FeMnSSe(11-20) [R3m, no. 160], slab thickness = 3.5 Å
functional: r2SCAN
maximum local spin moment: 3.575 μ_B

1H-CaAlSi [P-6m2, no. 187], Sn_{Si} center, on 1 of 8 sublattice sites
functional: PBEsol
remark: doubtful: it includes the strain energy of another functional's geometry
substitution energy: 0.3 eV

ordered Cd0.5Hg0.5S0.5Se0.5 [P3m1, no. 156]
functional: MACE-MPA-0 (machine-learned potential)
B0: 43 GPa

ordered Ga0.25Sc0.75N [Pm, no. 6]
functional: PBE
mean separation ⟨d⟩ between scandium and its 4 closest neighbors: 2.147 Å

Li4ZrPbO6 [C2, no. 5]
functional: PBE
mean atomic volume: 11 Å^3/atom

WSnS2Te2(110) [Imm2, no. 44], slab thickness = 10.7 Å
functional: PBEsol
remark: doubtful: the gap is so narrow that the bands may be crossed or inverted
computed bandgap: 0.1 eV

CuAu-ordered Ga2AsSb [P-4m2], neutral Li interstitial, under +2.4% of biaxial strain in the (001) plane, 32-atom cell, from the pure elements
functional: LDA
remark: doubtful: it includes the strain energy of another functional's geometry
formation enthalpy: -0.5 eV

potassium chloride (KCl), (110) surface, slab thickness = 13.5 Å
functional: SCAN
electron affinity (EA): 1.1 eV
experimental value: KCl (Fm-3m): electron affinity 0.4 eV

silicon diselenide (SiSe2) [C2/c, no. 15], P_{Se} center, on 1 of 24 sublattice sites
functional: LDA
remark: doubtful: it includes the strain energy of another functional's geometry
substitution energy: 1.6 eV

HfTiC2 [P4/mmm], (110) surface, 8.9 Å film
functional: PBE
near-Fermi-level density of states (DOS, window half-width ≈ 0.2 eV): 0.173 states/eV per atom

nickel (Ni), (111) surface, slab thickness = 8.1 Å
functional: WC
E_vac − EF: 5.2 eV
experimental value: work function 5.22 eV (fcc, single crystal, (111) face, thermionic emission)

Cd5ZnO6 [C2/m]
functional: revPBE
computed bandgap: 0.0 eV
experimental value: Cd5ZnO6 (alloy, Fm-3m): optical gap 2.88 eV (film, optical absorption)

Al2Cu(001) [Immm, no. 71], slab thickness = 4.1 Å
functional: PET-MAD-S 1.6 (machine-learned potential)
E_surf: 1.2 J/m2

Mg3SSe2(11-20) [P3m1, no. 156], slab thickness = 8.3 Å
functional: rSCAN
ionisation energy: 6.5 eV

ordered Hf0.5Ti0.5O2 [C2/m, no. 12]
functional: PBEsol
mean atomic volume: 13 Å^3/atom

rhombohedral antimony [R-3m, no. 166], Ge_{Sb} center, 12.5% Ge-doped
functional: revPBE+D3(BJ)
remark: doubtful
near-Fermi-level density of states (DOS, window half-width ≈ 0.4 eV): 0.340 states/eV per atom

ScAlN2, (11-20) film, about 9 Å thick ({110} on the underlying cubic axes), with In for the outermost Al
functional: HSE06
ionisation energy: 4.3 eV

B1 lead(II) telluride
functional: HSEsol
computed maximum gap around the Fermi energy: 1.176 eV
computed energy separation between the highest filled and lowest empty states: 1.176 eV
experimental value: band gap 0.31 eV (rock salt, 300 K)

Ba2LaNbO6(010) [C2/m, no. 12], slab thickness = 6.1 Å
functional: PBEsol
remark: doubtful: it includes the strain energy of another functional's geometry
E_surf: 1.0 J/m2

InGa2Sn3 [I-4m2, no. 119]
functional: PET-OMAD-S (machine-learned potential)
mean atomic volume: 24 Å^3/atom

MgSn2Br6 [P-31m, no. 162]
functional: LDA
cell parameter a: 7.020 Å
unit-cell edge length c: 6.208 Å
mass density: 4.646 g/cc
⟨dNN⟩: 2.715 Å
shortest interatomic distance: 2.654 Å

AlF3 [Pm-3m]
functional: r2SCAN
mean atomic volume: 12 Å^3/atom
experimental value: AlF3 (R-3c): volume 10.90 Å³/atom (diffraction)

ordered Hg0.5Zn0.5S0.5Se0.5 [P3m1, no. 156]
functional: HSE06
computed bandgap: 1.1 eV

BaPbSSe(11-20) [R3m, no. 160], slab thickness = 4.5 Å
functional: WC
computed bandgap: 2.5 eV

SrNi2As2 [I4/mmm, no. 139]
functional: PBEsol
cell parameter a: 4.120 Å
unit-cell edge length c: 10.15 Å
mass density: 6.842 g/cc
⟨dNN⟩: 2.529 Å
shortest interatomic distance: 2.353 Å
experimental value: a = 4.137, c = 10.188 Å (ThCr2Si2-type tetragonal, single crystal, 124 K, single-crystal x-ray diffraction)

NbSSe [P-3m1, no. 164], nanosheet, 4L
functional: PBE+D3(BJ)
⟨dNN⟩: 2.505 Å
distance between the outermost atomic planes: 21.48 Å
mean layer spacing: 6.055 Å

In2GaAs2Sb [Imm2], (010) surface, 12.9 Å film
functional: PBEsol
E_surf: 0.6 J/m2

silicon dioxide (SiO2) [P1, no. 1], Ga_{Si} center (site 4 of 4), on 1 of 8 sublattice sites
functional: PBE
net μ_spin per cell: 1 μ_B
maximum local spin moment: 0.182 μ_B

Na2CuTiS4 [P-6m2, no. 187], Cl_{S} center (next to 3 Ti), 6.25% Cl-doped
functional: PBEsol
near-Fermi-level density of states (DOS, window half-width ≈ 0.4 eV): 0.494 states/eV per atom

BeTiB [P-6m2, no. 187]
functional: PBEsol
mean atomic volume: 10 Å^3/atom

chalcopyrite cadmium germanium arsenide(110), slab thickness = 4.2 Å
functional: revTPSS
remark: doubtful: it includes the strain energy of another functional's geometry
E_surf: 0.4 J/m2

4H-gold(0001) [P6_3/mmc, no. 194], slab thickness = 12.0 Å
functional: PBE
E_vac − EF: 5.4 eV
experimental value: Au (Fm-3m): work function 4.9 eV (value at 0 K)